Zn2HfTiO6 [R3, No. 146] by SevenNet-l3i5+D3(BJ) (machine-learned potential) (remark: without LO-TO splitting) => ω_max(Γ) 748 cm-1
CdTe, +4.5% uniaxial strain along [110] by GGA-PBEsol => calculated lowest direct band-gap energy E_dir 0.524 eV [observed: unstrained CdTe (F-43m): band gap = 1.51 eV (single crystal, 300 K, optical absorption)]
TaNbCo2Si2 [P-4m2, No. 115] by GGA-PBEsol => compression modulus 214 GPa
RuRh3 [Pmmm, No. 47] by PET-OMAD-S (machine-learned potential) => arithmetic mean of the Voigt and Reuss shear moduli 189.8 GPa, E_VRH 466.8 GPa, VRH Poisson's ratio 0.230, longitudinal acoustic velocity (polycrystalline average) 6.538 km s⁻¹, transverse elastic wave velocity in the polycrystal 3.872 km s⁻¹, Θ_D (elastic) 537.0 K [observed: Rh0.75Ru0.25 (alloy, Fm-3m): Debye temperature = 396.9 K (calorimetric, from 1.4 to 4.2 K data, low-temperature specific heat)]
CoPdSi [F-43m, No. 216] by LDA+SOC => electronic density of states near the Fermi level (within about 0.2 eV) 0.633 states/eV per atom
Na4AgI5 [Immm, No. 71] by HSE => lattice constant a 4.528 Å, lattice parameter b 6.431 Å, unit cell dimension c 22.66 Å, density ρ 4.199 g/cm³, mean nearest-neighbour distance 3.171 Å
CoInSi [P21/m, No. 11], +2% biaxial strain in the (010) plane by GGA-PBEsol => electronic density of states near the Fermi level (within about 0.2 eV) 0.540 states/eV per atom, total energy per atom referenced to zero strain 8.051 meV/atom, average in-plane normal stress (+ tensile, − compressive) 4.041 GPa
ScAl3 [R-3m] by DFT-LDA => mean atomic volume 16.4 A^3/atom